MS-B86bl gives a Hg-on-In substitution (12-fold site) in In2Au2Sn3 (I4mm, no. 107) (1 in 10) (remark: doubtful: it includes the strain energy of another functional's geometry) a substitution energy of 0.05 eV.
vdW-DF2 predicts that TiNi3Si8 (R-3m, no. 166) has a density of states within about 0.4 eV of the Fermi level of 0.464 states/eV per atom.
HISS gives a (11-20) slab of BaOsF6 (R-3, no. 148) (3.7 Å film) a largest spin moment on one atom of 1.248 μB.
r²SCAN+rVV10 gives the neutral Mn vacancy in YMn4Al8 (I4/mmm, no. 139) (26-atom cell) a density of states within about 0.4 eV of the Fermi level of 0.635 states/eV per atom.
SOGGA11 gives YGa3Cu4O8 (C2/m, no. 12) (remark: doubtful: it includes the strain energy of another functional's geometry) an energy of formation of -1.16 eV/atom.
r²SCAN gives F substituting for O (site 1 of 2) in K2Zn3O4 (C2/c) (1 in 16) a substitution energy of 0.14 eV.
mBEEF predicts that a Rh-on-Ir substitution in Y4IrIn (F-43m, no. 216) (1 in 4) (remark: doubtful: it includes the strain energy of another functional's geometry) has a substitution energy of 0.01 eV.
MACE-MPA-0 (machine-learned potential) gives Ti2NbSb (P4/mmm, no. 123) a bulk modulus of 137 GPa.
PBEsol gives MnFeGa (I4mm, no. 107) a volume of 11.3 Å³/atom.
r²SCAN+rVV10 gives neutral Au on the Pd site in CrPd2Au (P4/mmm, no. 123) (32-atom cell) a density of states within about 0.4 eV of the Fermi level of 0.803 states/eV per atom, a spin polarisation near the Fermi level of 62.73 %, a net spin moment of the cell of 29.36 μB and a largest spin moment on one atom of 3.615 μB.
LDA predicts that a (10-10) slab of BaMg2FeH8 (P-3m1, no. 164) (7.8 Å film) has an electron affinity of 2.68 eV.
HSE06 gives the neutral Se vacancy in Cu3PSe4 (P-43m, no. 215) (32-atom cell, from the pure elements) (remark: doubtful: it includes the strain energy of another functional's geometry) a defect formation energy of 1.05 eV.
MS-B86bl predicts that a neutral Hg vacancy (site 1 of 2) in CdHgZnSe3 (P3m1) (36-atom cell) has a calculated widest gap near the Fermi level of 0.253 eV and a calculated gap between filled and empty levels of 0.000 eV.
PBEsol predicts that RbNbI5Cl (P1, no. 1) has an energy of formation of -1.00 eV/atom.
PBEsol predicts that the neutral Fe vacancy (next to 1 Co and 11 Ni) in Fe4CoNi11 (C2/m, no. 12) (48-atom cell) has a density of states within about 0.4 eV of the Fermi level of 0.841 states/eV per atom, a spin polarisation near the Fermi level of -53.53 %, a net spin moment of the cell of 56.15 μB and a largest spin moment on one atom of 2.832 μB.
r²SCAN gives the (110) surface of In5PAs4 (I4/mmm) (11.2 Å film) a surface energy of 0.36 J/m2.
PBEsol predicts that PtNi2Ag3O6 (C2/m, no. 12) has a longitudinal speed of sound in a polycrystal of 4.944 km/s, a transverse speed of sound in a polycrystal of 2.083 km/s and an elastic Debye temperature of 306.9 K.
r²SCAN gives ScZrAl (I4mm, no. 107) an energy of formation of -0.34 eV/atom.
SevenNet-0 (machine-learned potential) predicts that neutral Au on the Mn site in MnAu5Al (P4/mmm, no. 123) (28-atom cell, from the pure elements) has a defect formation energy of 0.44 eV.
r²SCAN+rVV10 predicts that a Pb-on-Sb substitution in Ti6VSb2 (P-62m, no. 189) (1 in 6) has a density of states within about 0.4 eV of the Fermi level of 0.952 states/eV per atom.
PBEsol+DMFT predicts that a neutral Ga vacancy in Cr2GaC (R-3m) (28-atom cell) has a largest lasting moment of a d shell in the paramagnet of 0.585 μB and a largest instantaneous moment of a d shell of 2.013 μB.
SevenNet-l3i5 (machine-learned potential) predicts that CoRh3Pt2Al8 (Cm, no. 8) has an energy of mixing from Co2PtAl4 and Rh2PtAl4 in the R-3m structure of -1.752 meV/atom.
rev-vdW-DF2 gives the (11-20) surface of CsRhSe2 (P-3m1) (7.7 Å film) a calculated smallest direct gap of 0.502 eV.
HSE06+D3(BJ) gives a Te-on-Se substitution (site 4 of 4) in W3MoSe8 (P-6m2, no. 187) (1 in 24) (remark: doubtful: it includes the strain energy of another functional's geometry) a substitution energy of 0.89 eV.
When undoped Bi0.5Na0.5TiO3 (rhombohedral perovskite, R3c) is measured, the band gap is 3.07 eV (powder, UV-vis absorption). HSE06 gives Sn substituting for Bi in NaBiTi2O6 (P4mm) (1 in 4) a calculated widest gap near the Fermi level of 1.558 eV, a calculated gap between filled and empty levels of 1.380 eV, a net spin moment of the cell of 1 μB and a largest spin moment on one atom of 0.204 μB.
HSE06 gives a (110) slab of MgScRhZn (F-43m, no. 216) (11.3 Å film) a work function of 3.88 eV.
HSE06 predicts that an Al-on-Pt substitution in Sr2CaPt6PdB2 (C2/m, no. 12) (1 in 18) (remark: doubtful: it includes the strain energy of another functional's geometry) has a substitution energy of 0.89 eV.
HISS gives the (11-20) surface of UBi2O6 (P-3m1) (5.8 Å film) a calculated smallest direct gap of 3.982 eV.
HSE06 gives the neutral Co vacancy in CoPtF6 (P-31c, no. 163) (48-atom cell, from the pure elements) (remark: doubtful: it includes the strain energy of another functional's geometry) a defect formation energy of 7.85 eV.
SCAN+rVV10 predicts that a (010) slab of TiTaAl4 (Cmcm, no. 63) (6.1 Å film) has a work function of 4.32 eV.
r²SCAN predicts that the (010) surface of Fe5Zn (Cmmm) (11.8 Å film) (remark: doubtful: it includes the strain energy of another functional's geometry) has a surface energy of 2.65 J/m2.
HSE06 predicts that a Bi-on-Pt substitution in Pt3In2 (P6_3/mmc, no. 194) (1 in 24) has a density of states within about 0.4 eV of the Fermi level of 0.217 states/eV per atom.